[MACE-MPA-0 (machine-learned potential)] TiNbAl₆ in Cmme, #67, pressure: 8 GPa: mean atomic volume = 14.8 Å³/atom
[GFN1-xTB (tight binding)] cubic titanium disulfide, under biaxial strain of -1% in the (110) plane: mean atomic volume = 18.5 Å³/atom [measured: unstrained TiS2 (C2/m): volume = 39.12 Å³/atom (diffraction)]
[r2SCAN] Y2Ag2MgGa2 in P-1, C2/m order: lattice parameter along the a axis = 4.553 angstrom, b-axis lattice constant = 5.621 angstrom, lattice constant c = 6.631 angstrom, density ρ = 6.247 g cm⁻³, mean nearest-neighbor separation = 2.739 angstrom
[r2SCAN] In2GaAlN4 in Amm2, +1% uniaxial strain along [100], other dimensions held: strong-absorption onset (α = 10 μm⁻¹) = 2.776 eV, spectral reflectance at 589 nm = 19.51 %, refractive index at 589 nm = 2.541, extinction coefficient κ (λ = 589 nm) = 0.300, refractive index at 193 nm = 2.391, extinction coefficient κ (λ = 193 nm) = 1.220
[vdW-DF3-opt2] YScZnIn in P4̄3m, #215 (remark: doubtful: it includes the strain energy of another functional's geometry): enthalpy of formation = -0.44 eV/atom
[optPBE-vdW] Mg₃Hg₂Se₂Te₃ in Imm2, #44: orientationally averaged effective hole mass (harmonic average) = 0.267 m_e
[B1WC] InGeP in P3m1, +1.5% biaxial strain in the (0001) plane, other dimensions held: calculated min. direct gap = 0.606 eV
[TASK] C₈H₆S₂ in P2₁/c, #14: calculated min. direct gap = 3.270 eV
[HSE06] Li₁₀SiP₂Se₁₂ in P4₂mc, #105, +1% strain along the [100] axis, no transverse cell relaxation: calculated min. direct gap = 2.576 eV, strain energy per atom = 0.254 meV atom⁻¹, axial stress under uniaxial loading (tensile positive) = 0.359 GPa
[LDA] ZrMnGe in I4/mmm, #139: net magnetization = 0.36 Bohr magnetons per atom
[r2SCAN] La3Co7Pd2 in R-3m: net magnetization = 0.71 Bohr magnetons per atom
[PBEsol] CrAu₃ in Pm3̄m, #221: mean atomic volume = 16.5 Å³/atom